First-principles data

crystal; symmetry; case; functional; remark; result; measured
ordered Cd₀.₂₅Hg₀.₇₅Se; P4̄2m; Mg on the Hg site (site 2 of 2), -0.5% biaxial strain in the (001) plane, 1/12 doping; DFT (LDA); doubtful: it includes the strain energy of another functional's geometry; ΔE_sub -1.97 eV; -
AlSb; F-43m; -; DFT (LDA); -; "Hill shear modulus 30.59 GPa; Hill-averaged Young's modulus 77.69 GPa; c11 84.49 GPa; c12 42.25 GPa; c44 39.20 GPa; isotropic Poisson ratio (VRH) 0.270"; shear modulus 31.9 GPa, Young's modulus 83 GPa (polycrystal, 298 K), C11 89.39 GPa (sphalerite, 300 K, ultrasonic wave propagation), C12 43.41 GPa (zinc blende, 300 K), C44 41.6 GPa (cubic ZnS structure), Poisson's ratio 0.33 (zincblende)
β-Si3N4; P63/m; Al substituting for Si, 1 in 12; DFT (r2SCAN); doubtful: the moment doesn't fit the electron count, so bands are partly filled on this k-mesh; "total magnetic moment per cell 0.852 μB; maximum local spin moment 0.175 μB"; -
NbWC; P3m1; -; MACE-MPA-0 (machine-learned potential); -; "Hill shear modulus 65.78 GPa; Hill-averaged Young's modulus 181.1 GPa; c11 385.8 GPa; c12 173.5 GPa; c13 169.6 GPa; c33 402.6 GPa"; -
CoCu(112̄0) surface; P6̄m2; film thickness 4.9 Å; DFT (r2SCAN); -; "density of states N(E) averaged over approximately E_F ± 0.2 eV 0.534 states/eV per atom; DOS spin polarization near E_F -36.69 %; maximum local spin moment 2.054 μB"; -
Au₆AsPS₆; R3; -; AM05; -; V/N 21.1 Å^3/atom; -
ordered Ge₀.₅Sn₀.₅O₂(010) surface; Cmmm; film thickness 13.1 Å; HSE06@PBE; -; calculated E_g 2.51 eV; -
WSnSe4; P-6m2; -; PBE+D3(BJ); -; density of states N(E) averaged over approximately E_F ± 0.4 eV 0.301 states/eV per atom; -
PtCu₅(100) surface; C2/m; film thickness 5.2 Å; DFT (r2SCAN); -; "average nearest-neighbor distance ⟨d_NN⟩ 2.493 angstrom; film thickness (nucleus to nucleus) 3.427 angstrom; minimum interatomic distance 2.469 angstrom"; -
MnCrFe8B4Si2; I4/m; -; DFT (LDA); doubtful: it includes the strain energy of another functional's geometry; heat of formation -0.43 eV atom⁻¹; -
WTiSi₂(010) surface; P6̄m2; film thickness 7.4 Å; PET-OMAD-S (machine-learned potential); -; E_surf 2.24 J/m²; -
Ge2Sb4Se3Te5; Cm; sheet, 1 layer; rev-vdW-DF2; doubtful; valence band maximum below the vacuum level 5.59 eV; -
RbSbF₆(112̄0) surface; R3̄; film thickness 11.6 Å; DFT (r2SCAN); -; calculated E_g 6.29 eV; -
ordered In₀.₅Al₀.₅As; R3m; Cd on the In site (site 2 of 2), doped with 12.5% cadmium; DFT-PBEsol; doubtful: the k-mesh, or the interpolation on it, may be too coarse; "total magnetic moment per cell 0.496 μB; maximum local spin moment 0.051 μB"; -
InBP₂(112̄0) surface; R3m; film thickness 7.2 Å; DFT (LDA); -; valence band maximum below the vacuum level 5.21 eV; -
W3MoS8; P-6m2; neutral Mo-on-W antisite (site 2 of 2), 48-atom cell, from the pure elements; LAK; doubtful: it includes the strain energy of another functional's geometry; formation energy E_f -0.25 eV; -